Calculations on Pb₂CdF₆ in P3̄m1 with GGA-PBE yield a volume of 16.6 Å³ per atom.

Calculations on SrSnF₆ in Fm3̄m with PBE0 yield a volume of 21.1 Å³ per atom.

With r2SCAN+rVV10, we obtain for RbAlSi in C2/m a volume of 31.0 Å³ per atom.

Calculations on Na₃FeSnS₅ in C222 with r²SCAN yield a volume of 25.6 Å³ per atom.

With GGA-PBE, we obtain for CrO(OH) in Pmn2₁ a volume of 7.9 Å³ per atom. Measurements on it find a volume of 7.82 Å³/atom (diffraction).

With r²SCAN, we obtain for LaMg₃N₃ in P6₃/mmc a volume of 14.3 Å³ per atom.

With r2SCAN+U+rVV10, we obtain for V2O3F3 in Pm a volume of 11.8 Å³ per atom.

Calculations on NiNbO₄ in P2/c with r2SCAN+U yield a volume of 10.4 Å³ per atom.

With GGA-PBE, we obtain for Zr₂FeOs₃ in R3̄m a volume of 16.3 Å³ per atom.

Calculations on TiCrRuGe in F4̄3m with GGA-PBE yield a volume of 13.9 Å³ per atom.

With r2SCAN+U, we obtain for Na₅Cu₂Ni₃O₁₀ in C2/m a volume of 9.9 Å³ per atom.

With GGA-PBE, we obtain for La₂CrO₆ in I4̄2m a volume of 16.1 Å³ per atom. Experiment gives La2CrO6 (C2/c) a volume of 14.26 Å³/atom (diffraction).